Computed values

crystal & space group & system & method & remark & result & observed \\
\hline
AlNiRu2 & Fm-3m, No. 225 & - & SevenNet-l3i5 (machine-learned potential) & - & E_f -0.18 eV per atom & - \\
Al3Ga3InN7 & Cm, No. 8 & - & PET-OMAD-S (machine-learned potential) & - & lowest zone-centre optic mode frequency (negative when imaginary) 97.68 cm-1 & - \\
CoMnSeTe & P3m1, No. 156 & - & AM05 & - & theoretical Eg 0.00 eV & - \\
Co4NiSi10 & C2/m, No. 12 & -1.2% uniaxial strain along [010] & DFT-PBE & - & a-axis lattice constant 12.61 angstrom; lattice constant b 3.751 angstrom; c-axis length 9.331 angstrom; calculated density 4.962 g/cm³; mean NN distance 2.309 angstrom; shortest Ni nearest-neighbour distance 2.333 angstrom & - \\
AlGaNP & Pm, No. 6 & +0.75% shear strain between [001] and [100] & DFT-PBE & - & mean NN distance 2.060 angstrom; shortest Ga nearest-neighbour distance 1.991 angstrom; distance from Ga to its farthest first-shell neighbor 2.365 angstrom & - \\
WNbS4 & C2/m & at 3 GPa & HSE03 & - & theoretical Eg 0.00 eV & - \\
ordered InTe0.5Se0.5 & - & sheet & PBEsol+D3(BJ) & doubtful: it includes the strain energy of another functional's geometry & E_f -0.20 eV per atom & - \\
Ni2Cu3 & C2/m & -3% uniaxial strain along [100] & DFT (LDA) & doubtful: the average over energy may be far from the value at the Fermi level itself, and can even change the other way & D(E) averaged from about 0.2 eV below to about 0.2 eV above EF 0.804 states/eV per atom & - \\
AlBN2 & P-6m2, No. 187 & at 8 GPa & HSE06@PBE & - & theoretical Eg 3.10 eV & - \\
GaN3Sr3 & P6_3/m, No. 176 & - & PBE0@PBE & - & theoretical Eg 2.15 eV & - \\
Al3O12Y5 & P-1, No. 2 & on the lattice of Al3In5O12 & PBE0@PBE & - & theoretical Eg 8.03 eV & - \\
O8TiVW2 & Cmm2, No. 35 & - & LAK & doubtful: it includes the strain energy of another functional's geometry & E_f -2.56 eV per atom & - \\
C6Ta5Ti & Cmmm, No. 65 & +1.5% uniaxial strain along [100], other dimensions held & DFT-PBEsol & doubtful: the k-mesh, or the interpolation on it, may be too coarse & shortest Ta nearest-neighbour distance 2.181 angstrom; distance from Ta to its farthest first-shell neighbor 2.246 angstrom & - \\
NiRuSi4 & R-3m, No. 166 & - & MACE-MPA-0 (machine-learned potential) & - & lowest zone-centre optic mode frequency (negative when imaginary) 59.25 cm-1 & - \\
NiAs-type aluminum monophosphide & P6_3/mmc, No. 194 & - & DFT-PBEsol & - & a-axis lattice constant 3.570 angstrom; c-axis length 5.758 angstrom; calculated density 3.028 g/cm³; mean NN distance 2.514 angstrom; shortest P nearest-neighbour distance 2.514 angstrom; distance from P to its farthest first-shell neighbor 2.514 angstrom & AlP (cubic, F-43m): density 2.4 g/cm³ (300 K) \\
MoNaO2 & R-3m, No. 166 & +2.4% biaxial strain in the (0001) plane & DFT-PBEsol & - & theoretical Eg 0.00 eV & - \\
ClPSb2 & P3m1, No. 156 & - & DFT (LDA) & - & E_f -0.14 eV per atom & - \\
Al2MoRh & P4/mmm, No. 123 & - & PET-OMat-S (machine-learned potential) & - & incompressibility 170 GPa & - \\
A15 trimolybdenum silicide & - & - & PW91 & - & volume per atom 14.9 Å³ per atom & volume 14.64 Å³/atom (diffraction) \\
BiS4Ta & P-6m2, No. 187 & - & PBE+D3(BJ) & - & D(E) averaged from about 0.2 eV below to about 0.2 eV above EF 0.738 states/eV per atom & - \\
CNNbTa & Pm, No. 6 & - & LAK & doubtful: it includes the strain energy of another functional's geometry & E_f -0.47 eV per atom & - \\
ordered Sn0.5Ge0.25Si0.25 & Pm, No. 6 & +2.4% shear strain between [010] and [100] & DFT-PBE & - & theoretical Eg 0.00 eV & - \\
NaSb & P4/mmm & -1% biaxial strain in the (001) plane & DFT-PBEsol & without LO-TO splitting & highest optical phonon frequency at Γ 186 cm-1 & - \\
Se4TaV & P-6m2, No. 187 & spins alternating (10-10) planes & PBE+D3(BJ) & - & maximum local spin moment 0.334 Bohr magnetons; ΔE with respect to the FM-initialized state 59.89 meV per V atom & - \\